{"compound": "Co2PtNiGe8", "space_group": "C2/m", "method": "DFT (r2SCAN)", "volume [Å³/atom]": 15.6}
{"compound": "Cd2Zn2S3Se", "space_group": "P3m1", "system": "+1.5% biaxial strain in the (0001) plane", "method": "DFT (PBEsol)", "volume [Å³/atom]": 23.2}
{"compound": "TiMo2NbS8", "space_group": "P3m1", "method": "optB88-vdW", "volume [Å³/atom]": 18.9}
{"compound": "LuYCo8C8", "space_group": "P-4m2", "method": "DFT (PBE)", "volume [Å³/atom]": 9.1}
{"compound": "Ge2N2O", "space_group": "Cmc21", "method": "DFT (PBE)", "volume [Å³/atom]": 14.4, "experimental value": "volume 13.68 Å³/atom (diffraction)"}
{"compound": "Sn2GeC", "space_group": "I212121", "system": "(001) in-plane biaxial strain of +3.6%", "method": "PET-OMAD-S (machine-learned potential)", "volume [Å³/atom]": 21.4}
{"compound": "ordered In0.5Ga0.5S", "space_group": "I222", "method": "PET-MAD-S 1.6 (machine-learned potential)", "volume [Å³/atom]": 23.4}
{"compound": "ordered Cd0.5Hg0.5S", "space_group": "P3m1", "method": "DFT (PBE)", "volume [Å³/atom]": 26.5}
{"compound": "m-ZrO2", "system": "under 12 GPa pressure", "method": "rigid-ion Morse (force field)", "volume [Å³/atom]": 11.1, "experimental value": "ZrO2 (P21/c) at ambient pressure: volume 11.70 Å³/atom (diffraction)"}
{"compound": "CdZn3Se2Te2", "space_group": "Pm", "method": "PET-OMAD-S (machine-learned potential)", "volume [Å³/atom]": 26.6}
{"compound": "ScFe3Co8Ga4", "space_group": "R-3m", "method": "DFT (PBE)", "volume [Å³/atom]": 12.1}
{"compound": "RbAgF3", "space_group": "I4/mcm", "method": "DFT (PBE)", "volume [Å³/atom]": 17.4, "experimental value": "volume 16.94 Å³/atom (diffraction)"}
{"compound": "WRuIr2O8", "space_group": "Cmmm", "method": "PET-OMat-S (machine-learned potential)", "volume [Å³/atom]": 11.2}
{"compound": "ZnTe", "space_group": "P6222", "method": "PBE+D3", "volume [Å³/atom]": 26.0, "experimental value": "ZnTe (F-43m): volume 28.22 Å³/atom (diffraction)"}
{"compound": "SnCdO2", "space_group": "P4mm", "method": "vdW-DF-C09", "volume [Å³/atom]": 16.2}
{"compound": "Ba2InTaO6", "space_group": "P4/mmm", "method": "DFT (r2SCAN)", "volume [Å³/atom]": 14.4}
{"compound": "KNaPbN2", "space_group": "P-4m2", "method": "PET-MAD-S 1.6 (machine-learned potential)", "volume [Å³/atom]": 20.9}
{"compound": "TiRu3O8", "space_group": "C2/m", "method": "DFT (r2SCAN)", "volume [Å³/atom]": 10.5}
{"compound": "ordered SrZrS0.5Se2.5", "space_group": "Amm2", "method": "DFT (PBE)", "volume [Å³/atom]": 27.9}
{"compound": "α-ZnAl2S4", "method": "DFT (PBEsol)", "volume [Å³/atom]": 17.7, "experimental value": "volume 17.88 Å³/atom (diffraction)"}
{"compound": "Sr2ZrHfO6", "space_group": "Amm2", "method": "DFT (PBEsol)", "volume [Å³/atom]": 14.0}
{"compound": "NiCu2", "space_group": "I4/mmm", "system": "(001) in-plane biaxial strain of +1.6%", "method": "DFT (PBE)", "volume [Å³/atom]": 11.6}
{"compound": "ScInGa2O6", "space_group": "P-3m1", "method": "SevenNet-0+D3(BJ) (machine-learned potential)", "volume [Å³/atom]": 11.5}
{"compound": "HfNb3S8", "space_group": "I-42m", "method": "GFN1-xTB (tight binding)", "volume [Å³/atom]": 18.5}
{"compound": "ZnGaS2Cl", "space_group": "P2/m", "system": "at 4.5 GPa", "method": "PET-OMAD-S (machine-learned potential)", "volume [Å³/atom]": 18.2}
{"compound": "CuPt-ordered Ga0.5Al0.5As", "method": "PET-OMat-S (machine-learned potential)", "volume [Å³/atom]": 23.7}
{"compound": "TaGe", "space_group": "P63/mmc", "system": "under 4.5 GPa pressure", "method": "DFT (LDA)", "volume [Å³/atom]": 15.8}
{"compound": "face-centered cubic Nb", "method": "WC", "volume [Å³/atom]": 18.3, "experimental value": "Nb (Im-3m): volume 18.56 Å³/atom (diffraction)"}
{"compound": "MnP-type NiGe", "method": "DFT (PBEsol)", "volume [Å³/atom]": 13.1, "experimental value": "volume 13.40 Å³/atom (diffraction)"}
{"compound": "CaF2", "space_group": "Fm-3m", "system": "(001) in-plane biaxial strain of +0.5%", "method": "DFT (PBE)", "volume [Å³/atom]": 14.1, "experimental value": "unstrained CaF2 (Fm-3m): volume 13.59 Å³/atom (diffraction)"}
{"compound": "PtAgCuAl", "space_group": "Pmmm", "system": "-1% [010] uniaxial strain", "method": "EAM (force field)", "remark": "doubtful: it relaxed to a cell whose proportions differ from the given one's by over 8%", "volume [Å³/atom]": 14.6}
{"compound": "Rh5B4", "space_group": "P63/mmc", "system": "+1% [11-20] uniaxial strain", "method": "MACE-MPA-0 (machine-learned potential)", "volume [Å³/atom]": 10.9, "experimental value": "unstrained Rh5B4 (P63/mmc): volume 10.72 Å³/atom (diffraction)"}